Co₂PdSc₃ in P4/mmm
functional: r2SCAN+rVV10
cell volume per atom: 16.1 Å3/atom

GeMoO₂ in C2/m, -1% biaxial strain in the (010) plane
functional: DFT (LDA)
cell volume per atom: 11.3 Å3/atom

HgPb₃Se₃Te in R3m, at 8 GPa
functional: optPBE-vdW
cell volume per atom: 25.0 Å3/atom

C₄NbRuW₂ in Cmm2
functional: HSE12s+SOC
cell volume per atom: 10.2 Å3/atom

Ga₄HfSb₄Ti₃ in I4mm
functional: PET-MAD-S 1.6 (machine-learned potential)
cell volume per atom: 19.8 Å3/atom

CoPtTiW in Pmmm
functional: DFT (r2SCAN)
cell volume per atom: 14.0 Å3/atom

ScNi4Au in F-43m, +2.4% uniaxial strain along [111]
functional: DFT (r2SCAN)
cell volume per atom: 13.0 Å3/atom

BGaN₂ in P4̄m2
functional: PBEsol+D4
cell volume per atom: 8.3 Å3/atom

AsCuGa₂Te₂ in I4̄m2
functional: WC
cell volume per atom: 25.9 Å3/atom

Ba₂O₅Sc₂ in P4/mmm, at 9 GPa
functional: DFT (LDA)
cell volume per atom: 14.0 Å3/atom

Pd
functional: DFT-PBEsol
cell volume per atom: 14.6 Å3/atom
observed: volume 14.71 Å³/atom (diffraction)

Al₄GaInN₃P₃ in Cm, -1.5% uniaxial strain along [100]
functional: DFT (r2SCAN)
cell volume per atom: 15.7 Å3/atom

InS in Pnnm
functional: DFT-PBEsol
remark: doubtful: it relaxed to a cell whose proportions differ from the given one's by over 8%
cell volume per atom: 23.0 Å3/atom
observed: volume 23.29 Å³/atom (diffraction)

Mo₂N₅Nb₃ in P6̄m2
functional: DFT-PBEsol
cell volume per atom: 10.4 Å3/atom

ZnO in F-43m, +1.2% uniaxial strain along [001]
functional: DFT (LDA)
cell volume per atom: 11.4 Å3/atom
observed: unstrained ZnO (P63mc): volume 11.90 Å³/atom (298 K, diffraction)

Ba₂CaF₆ in Immm
functional: r2SCAN+rVV10
cell volume per atom: 17.3 Å3/atom

Co₂Mo in Cmcm, at 20 GPa
functional: hybrid DFT (HSE06)
cell volume per atom: 10.9 Å3/atom

PdAu2Sn4 in R-3m, +2% uniaxial strain along [0001]
functional: DFT-PBEsol
cell volume per atom: 22.7 Å3/atom

AlGa₂Ir₂Ti₃Zn in Amm2
functional: HISS
cell volume per atom: 14.8 Å3/atom

Cu₂Sn in Fm3̄m
functional: hybrid DFT (HSE06)
cell volume per atom: 18.5 Å3/atom

ClF₃K₂Pd in Amm2
functional: WC
cell volume per atom: 19.8 Å3/atom

MgSc2CAs in P4/mmm
functional: DFT-PBEsol
cell volume per atom: 16.5 Å3/atom

stannite Cu₂GeHgS₄, -0.5% biaxial strain in the (110) plane
functional: PET-OMAD-S (machine-learned potential)
cell volume per atom: 19.3 Å3/atom
observed: unstrained Cu2GeHgS4 (I-42m): volume 19.84 Å³/atom (diffraction)

As₃Ga₃InSb in Amm2
functional: DFT (r2SCAN)
cell volume per atom: 25.6 Å3/atom